Simulation summary

Compound; Symmetry; Functional; Remark; Calculated band gap [eV]; observed
monoclinic SrCa3Sn4O12; Pm; HSE06; -; 4.03; -
monoclinic YInS3; P2_1/m; HSE06; -; 3.00; -
monoclinic Sc5NbN6; C2/m; r²SCAN; -; 0.00; -
orthorhombic Hg2BeTe3; Cmc2_1; HSE06; -; 1.22; -
triclinic AsTeSe2; P1; HSEsol; -; 1.40; -
pyrochlore lutetium stannate; -; HSE06; -; 4.42; -
hexagonal Pr3TiSb5; P6_3/mcm; HSE06; 4f levels left out; 0.00; -
LaSbTe; Pnma; r2SCAN+rVV10; -; 0.34; -
monoclinic AgGaTeSe; Cc; r2SCAN+rVV10; -; 0.78; -
monoclinic InSe2; P2_1/c; HSE06; -; 1.10; -
trigonal LuSnSbO6; P312; HSE06; -; 4.84; -
rhombohedral Ge3Te4; R-3m; r²SCAN; -; 0.00; -
monoclinic Sr2Mg3H10; C2/m; DD-r2SCANH with spin-orbit coupling; -; 4.95; -
rhombohedral CdInSbTe; R3m; HSE06; -; 0.82; -
rhombohedral Sc3Rh4Zn; R-3m; r²SCAN; -; 0.00; -
Na2MgGeO4; Pc; r²SCAN; -; 4.04; -
rhombohedral GaAl3O6; R3; r2SCAN+U; -; 5.77; GaAl3O6 (alloy, R-3c): band gap = 7.88 eV (film, XPS energy-loss onset)
tetragonal KDySe4; P4/nbm; HSE06; 4f levels left out; 1.22; -
LaV3O9; P21/m; HSE06; -; 4.34; -
GaSiO3; I41/a; r²SCAN; -; 3.73; -
monoclinic Sm2Dy3Ge4; P2_1/c; r²SCAN; 4f levels left out; 0.00; -
monoclinic AgMg2InS4; Cm; HSE06; -; 1.72; -
Ti(SeO3)2; P21/c; HSE06; -; 4.04; -
dolomite-type SrSn(BO3)2; -; HSE06; -; 5.77; -
In6WO12; R-3; r2SCANh; -; 3.62; -
monoclinic MgZn3O4; Cm; r2SCANh; -; 2.74; MgZn3O4 (alloy, P63mc): band gap = 3.83 eV (film, optical absorption)
orthorhombic Mg2ZnTe3; Cmc2_1; HSE06; -; 3.02; -
trigonal Sr3P2O2S6; P-3; HSE06; -; 4.04; -
orthorhombic CdBeS2; Pna2_1; HSE06 with spin-orbit coupling; -; 3.58; -
monoclinic In3AsP2; Cc; r²SCAN; -; 0.70; -
monoclinic SrLaMgTaO6; Pc; HSE06; -; 5.83; -
tetragonal La2In3Sn3; P4mm; r²SCAN; -; 0.00; -